First-principles data

MgCd<sub>3</sub>S<sub>2</sub>Se<sub>2</sub> (R3m, no. 160) was studied in CAM-B3LYP+SOC, where its mean atomic volume equals 26.5 Å^3/atom.
Within DFT (LDA), BeZnSe<sub>2</sub> (beryllium zinc selenide) (P-4m2, no. 115) is found to have a mean atomic volume of 19.0 Å^3/atom.
Within DFT-PBEsol, PtMgIn intermetallic (F-43m, no. 216) is found to have a mean atomic volume of 20.8 Å^3/atom.
Ta<sub>4</sub>MoW<sub>5</sub> intermetallic (P4/mmm, no. 123) was studied in DFT-PBEsol, where its mean atomic volume equals 16.3 Å^3/atom.
BAl<sub>4</sub>As<sub>4</sub>Sb (I-4m2, no. 119) was studied in MS-PBEl, where its mean atomic volume equals 22.6 Å^3/atom.
Within r2SCAN+rVV10, Fe5NiGa2 (I4/mmm) (-2% biaxial strain in the (100) plane) is found to have a mean atomic volume of 11.5 Å^3/atom.
lead dioxide (C2/m, no. 12) (+1% [010] uniaxial strain) was studied in DFT-r2SCAN, where its mean atomic volume equals 14.7 Å^3/atom. In experiments on unstrained PbO2 (P42/mnm), the volume is 13.88 Å³/atom (diffraction).
Within r2SCAN50, CsAlSeS (Ama2) (-0.5% uniaxial strain along [001]) is found to have a mean atomic volume of 35.8 Å^3/atom.
GaAl<sub>3</sub>N<sub>4</sub> (gallium aluminum nitride) (R3m, no. 160) was studied in PET-MAD-S 1.6 (machine-learned potential), where its mean atomic volume equals 10.7 Å^3/atom.
Within DFT-PBEsol, SrSb2HfO6 (R3) is found to have a mean atomic volume of 16.9 Å^3/atom.
SrCaS<sub>2</sub> (strontium calcium sulfide) (R-3m, no. 166) was studied in r2SCAN+SOC, where its mean atomic volume equals 25.3 Å^3/atom.
Within vdW-DF3-opt2, MgScCu2 (P4/mmm) is found to have a mean atomic volume of 16.1 Å^3/atom.
Within DFT-PBEsol, BaVNiP<sub>2</sub> (barium vanadium nickel phosphide) (I-4m2, no. 119) is found to have a mean atomic volume of 18.6 Å^3/atom.
In<sub>5</sub>GaSb<sub>6</sub> (indium gallium antimonide) (P-4m2, no. 115) was studied in DFT (LDA), where its mean atomic volume equals 32.8 Å^3/atom.
Within SCAN, hexagonal tungsten disilicide is found to have a mean atomic volume of 13.2 Å^3/atom. In the lab, WSi2 (I4/mmm) shows a volume of 13.48 Å³/atom (diffraction).
AgBa2ReO6 (Fm-3m) was studied in DFT-r2SCAN, where its mean atomic volume equals 15.1 Å^3/atom.